DFT results

Crystal  Symmetry  measured  Method  Result
tetragonal NiPdSb<sub>2</sub>Tb  P4/nmm  -  the learned potential PET-OMat, at its own relaxed structure and not DFT's  MLIP-relaxed volume 20.68 Å3/atom; MLIP formation energy (MLIP-relaxed structures) -0.670 eV atom⁻¹; energy relative to competing phases from a machine-learning potential at its own optimized geometries 102 meV per atom
cubic BaO<sub>6</sub>PoRa<sub>2</sub>  Fm-3m  -  DFT-HSE06  calculated minimum direct band gap 3.69 eV
orthorhombic INO  Pnma  -  HSE06+D3  volume per atom 26.5 Å3/atom
monoclinic AuBrI<sub>2</sub>  P2<sub>1</sub>/c  -  r²SCAN+D4  ρ 6.03 g/cm3; E<sub>hull</sub> (compound itself excluded from the hull) 6 meV per atom
Rb2TcI6  P21/c  -  r²SCAN+rVV10  formation enthalpy -0.93 eV atom⁻¹
matlockite-type BaIF  P4/nmm  -  an optimally tuned hybrid (PBE-based)  optimally tuned short-range exact-exchange fraction 46.9 %; spread of the WF selected for tuning 3.25 Å²
PtPb2  I4/mmm  -  DFT-PBE  net magnetic moment μ 0.00 μB per atom
orthorhombic Co<sub>2</sub>Cs<sub>7</sub>O<sub>10</sub>  Fmmm  -  r²SCAN+U  calculated band gap 0.86 eV
orthorhombic SnTe  Cmc2<sub>1</sub>  SnTe (Fm-3m): volume 31.11 Å³/atom (diffraction)  r²SCAN+rVV10  volume per atom 32.3 Å3/atom
trigonal Cl<sub>6</sub>TcV  P-31m  -  r²SCAN+U  volume per atom 26.0 Å3/atom
(NO2)CoNF4  P2/m  -  r²SCAN+U+rVV10  volume per atom 13.7 Å3/atom
tetragonal N<sub>2</sub>Sr<sub>3</sub>Te  P4/mmm  -  DFT-r2SCAN  ρ 4.55 g/cm3; cohesion energy 3.89 eV atom⁻¹; D(E<sub>F</sub>) 0.374 per eV per atom
CdP<sub>2</sub>Si chalcopyrite  -  smallest direct gap 2.71 eV (300 K, reflectance spectra)  DFT-HSE06  calculated minimum direct band gap 1.98 eV
rhombohedral BiFeO<sub>3</sub>  R3m  -  r²SCAN+U  elastic shear modulus 33 GPa; Young's modulus 90 GPa
A15 Nb3Ga  Pm-3n  -  DFT-PBE  net magnetic moment μ 0.00 μB per atom
hexagonal B<sub>2</sub>Co<sub>3</sub>Sc  P6/mmm  -  DFT-PBE  elastic shear modulus 131 GPa; Young's modulus 330 GPa